We ran BEEF-vdW on Tl₂GeClBr₃ (Immm) and found that its cell volume per atom is 36 Å^3/atom. We ran vdW-DF3-opt2 on In₂AlAs₃ (Imm2) and found that its cell volume per atom is 27 Å^3/atom. We ran r2SCAN on Ga5AlP6 (C222) and found that its cell volume per atom is 20 Å^3/atom. We ran r2SCAN on hafnium monosulfide (HfS) (F4̄3m) and found that its cell volume per atom is 23 Å^3/atom. When AgLaSn (P4/nmm) is calculated with MACE-MPA-0 (machine-learned potential), the cell volume per atom is 28 Å^3/atom. When YCu₂P₂ (P3̄m1) is calculated with SCAN+rVV10, the cell volume per atom is 17 Å^3/atom. When AgAl₄ (C2/m) is calculated with PBEsol, the cell volume per atom is 16 Å^3/atom. When PtCoO2 (R-3m) is calculated with PET-OMat-S (machine-learned potential), the cell volume per atom is 10 Å^3/atom. We ran PBEsol on YZrInGa (P4mm) and found that its cell volume per atom is 21 Å^3/atom. We ran HSE06 on AlBP₂ (Pmn2₁) and found that its cell volume per atom is 16 Å^3/atom. When Fr₂KBiH₂F₄ (I4/mmm) is calculated with PET-MAD-S 1.6 (machine-learned potential), the cell volume per atom is 23 Å^3/atom. We ran LDA on Ca₃La₃As₂PS₃ (Cm) and found that its cell volume per atom is 25 Å^3/atom. We ran PBEsol on Ti₂CoAl₃ (R3̄m) (under an applied pressure of 2 GPa) and found that its cell volume per atom is 14 Å^3/atom. We ran MACE-MPA-0 (machine-learned potential) on AgGaGe₅ (P4/mmm) and found that its cell volume per atom is 20 Å^3/atom. We ran HSE06 on InGa₂As₂Sb (Cm) and found that its cell volume per atom is 27 Å^3/atom. When AgCd₂GaSe₄ (I4̄2m) is calculated with PBE0, the cell volume per atom is 27 Å^3/atom. We ran HISS+SOC on AlInGa2O4F4 (Amm2) and found that its cell volume per atom is 12 Å^3/atom. When Y4As3Sb (Cmmm) is calculated with HSE06, the cell volume per atom is 26 Å^3/atom. When Sr₂IrGe (Amm2) is calculated with rev-vdW-DF2, the cell volume per atom is 28 Å^3/atom. We ran r2SCAN on cobalt monoboride (CoB) (Pnma) (+1.6% biaxial strain parallel to (001)) and found that its cell volume per atom is 8 Å^3/atom. In the lab, unstrained CoB (Pnma) shows a volume of 7.86 Å³/atom (diffraction). We ran PET-OMAD-S (machine-learned potential) on Ca₃Al₂Te₆ (R3) (-1% biaxial strain parallel to (0001)) and found that its cell volume per atom is 36 Å^3/atom. We ran rVV10 on BiSb₃S₄Te₂ (Cm) and found that its cell volume per atom is 28 Å^3/atom. We ran r²SCAN+rVV10 on Mg₂Cd₃SeTe₄ (R3m) and found that its cell volume per atom is 33 Å^3/atom. We ran PBEsol on Sb2Ti4O11 (C2/m) and found that its cell volume per atom is 12 Å^3/atom.